We ran HSE06 on MoNi2Al (P4/mmm) (+4.5% shear strain between [110] and [001]) (remark: without LO-TO splitting) and found that its ω_max(Γ) is 348 cm^-1. We ran HLE16 on AuPbAs (R3m) and found that its electron effective mass is 0.24 m0. We ran r²SCAN+SOC on Ta₄Nb₂Mo₃W₃ (I4/mmm) (remark: doubtful: it includes the strain energy of another functional's geometry) and found that its E_mix (ref. Ta₂NbMo₃ and Ta₂NbW₃, both P4/mmm) is 2.868 meV atom⁻¹. When V₂BC (Amm2) is calculated with RPA@PBEsol (remark: doubtful: it includes the strain energy of another functional's geometry), the enthalpy of formation is -0.54 eV per atom. We ran HSEsol on Hg₂Zn₂STe₃ (Pm) and found that its computed Eg (direct) is 0.174 eV. We ran PBEsol on AgTeS (P1) and found that its average Te nearest-neighbor distance is 2.645 Å. We ran PBEsol on NbFePt2 (P4/mmm) and found that its longitudinal sound velocity vl (polycrystalline) is 5.406 km/s, its transverse sound velocity vt of the polycrystalline aggregate is 3.065 km/s and its Debye temperature ΘD from the average sound velocity is 418.3 K. When ZrRuAuZn (I-4m2) is calculated with PBEsol, the enthalpy of formation is -0.39 eV per atom. When Ga₃AlPAs₃ (Amm2) is calculated with HSE06, the mean atomic volume is 22.3 A^3/atom. When RbCsAg₃AuSb₂ (Cm) is calculated with HSE06, the enthalpy of formation is -0.24 eV per atom. When RbOsF6 (R-3m) is calculated with PBEsol, the compression modulus is 14 GPa. We ran LAK on RhPt₂Zn₄ (I4/mmm) (remark: doubtful: it includes the strain energy of another functional's geometry) and found that its enthalpy of formation is -0.52 eV per atom. When rhombohedral BaTiO3 (R3m) (+0.8% biaxial strain in the (11-20) plane) is calculated with rigid-ion Morse (force field) (remark: doubtful), the mean atomic volume is 13.0 A^3/atom. Experimentally, unstrained BaTiO3 (R3m) has a volume of 12.84 Å³/atom (diffraction). When Fe₃Ge (Pm-3m) (+1.6% biaxial strain in the (001) plane) is calculated with SevenNet-l3i5 (machine-learned potential), the mean atomic volume is 12.3 A^3/atom. In experiments on unstrained Fe3Ge (P63/mmc), the volume is 12.21 Å³/atom (diffraction). When delafossite PdCoO₂ (-1.6% biaxial strain in the (10-10) plane) is calculated with OFR2, the computed electronic band gap is 0.00 eV. Measurements on unstrained PdCoO2 (R-3m) find a band gap of 0 eV (a metal, no gap). When Rb2CdO2 (I4/mmm) is calculated with LDA, the mean atomic volume is 22.1 A^3/atom.